{"formula": "CsKPd2Se4", "sg": "No. 20", "case": "temperature: 300", "xc": "Boltzmann equation in r2SCAN+rVV10", "mean relative phonon linewidth at 300 K (dispersion-corrected r2SCAN) [%]": 9.2}
{"formula": "BaPb2Br2F4", "sg": "No. 139", "xc": "HSE06", "calculated bandgap energy [eV]": 4.08}
{"formula": "SrZn2Ge2O7", "sg": "No. 63", "xc": "r2SCAN, quasi-harmonic to first order", "r²SCAN linear thermal expansion coefficient α_c at 300 K [ppm/°C]": 8.2}
{"formula": "ZrNi2Ga5", "sg": "No. 139", "xc": "r²SCAN", "electron-phonon resistivity at 300 K [micro-ohm cm]": 21.1}
{"formula": "Li8Pb5", "sg": "No. 139", "xc": "r²SCAN", "E_f [eV per atom]": -0.35}
{"formula": "BaBe2SiP", "sg": "No. 107", "case": "wavelength: 800, thickness: 10", "xc": "PBEsol", "b* value": -7, "CIELAB chroma": 7, "solar absorptance of a flat surface [%]": 56, "T_vis (daylight, 10 nm thick film) [%]": 45, "energy width of the hyperbolic regime [eV]": 0.23, "difference in reflectivity between polarization directions at a wavelength of 800 nm [points]": 5}
{"formula": "YRh4B4", "sg": "P42/nmc", "xc": "r²SCAN", "atomic volume [A^3/atom]": 11.6, "measured": "volume = 11.59 Å³/atom (diffraction)"}
{"formula": "ZrO(SO4)", "sg": "P4/nmm", "xc": "r²SCAN", "high-frequency dielectric constant": 3.45, "frequency of the lowest Γ-point optical mode [cm-1]": 16, "maximum phonon frequency ω_max at Γ (with NAC) [cm-1]": 1265, "mean polar phonon frequency [cm-1]": 130}
{"formula": "MgRh2In", "sg": "No. 225", "xc": "phonons alone in r2SCAN, at 300 K", "electron MFP at 300 K from r²SCAN [nm]": 35.0}
{"formula": "Li2SnTeO6", "sg": "R3", "xc": "r2SCAN, averaged at 300 K", "average hole effective mass [mₑ]": 4.02}
{"formula": "AcScS3", "sg": "No. 62", "xc": "r²SCAN", "E_f [eV per atom]": -2.40}
{"formula": "Cs2Ag2TiS4", "sg": "P42/mcm", "xc": "r2SCAN+rVV10", "density [g/cc]": 4.46, "energy relative to competing phases [meV atom⁻¹]": -53, "cohesive energy of the solid [eV per atom]": 3.99}